formula & space group & functional & volume [Å³ per atom] & lab value \\
\hline
C7H7BrN2O & P2_1 & r2SCAN+rVV10 & 10.4 & volume 10.89 Å³/atom (150 K, diffraction) \\
C15H10BrFO2S & P-1 & r2SCAN+rVV10 & 10.6 & - \\
NiGe2P3 & Imm2 & r²SCAN & 18.4 & - \\
Sc2HfCo & Cmcm & r²SCAN & 19.8 & - \\
Sr2InBi4 & P-4m2 & r2SCAN+rVV10 & 34.7 & - \\
NdNi12B6 & Cmc2_1 & r²SCAN & 10.1 & - \\
YRhCu & Cmcm & r²SCAN & 17.8 & - \\
P2-sodium cobalt oxide & - & r2SCAN+U & 9.3 & - \\
Na4Au2BiAs & Amm2 & r²SCAN & 24.6 & - \\
TbTm3(PO4)4 & Cm & r²SCAN & 11.6 & - \\
K6TiF12 & R-3 & r²SCAN & 18.7 & - \\
La4IrIn & C2/c & r²SCAN & 31.6 & - \\
manganese difluoride & P4_2/nmc & r2SCAN+U & 11.7 & MnF2 (P42/mnm): volume 13.10 Å³/atom (diffraction) \\
K2PuO2Cl4 & C2/m & r2SCAN+rVV10 & 24.1 & - \\
C10H22PPt & P-1 & r2SCAN+rVV10 & 8.4 & - \\
Cr3Ni2Rh3 & Immm & r²SCAN & 12.7 & - \\
Ba2MgRh4Sb3 & P-4m2 & r²SCAN & 22.8 & - \\
BaMgPt2Ga & I-4m2 & r²SCAN & 21.8 & - \\
Ti4SiAsN2 & P-6m2 & r²SCAN & 12.6 & - \\
Ba2Pd6ZnGe & C2/m & r²SCAN & 21.7 & - \\
BaSrBi & F-43m & r2SCAN+rVV10 & 44.9 & - \\
LiV2O3(PO4) & P2_1 & r2SCAN+U & 10.6 & - \\
SrNi4C & P6/mmm & r²SCAN & 12.7 & - \\
Rb2MnInI6 & P-1 & r2SCAN+U+rVV10 & 40.2 & - \\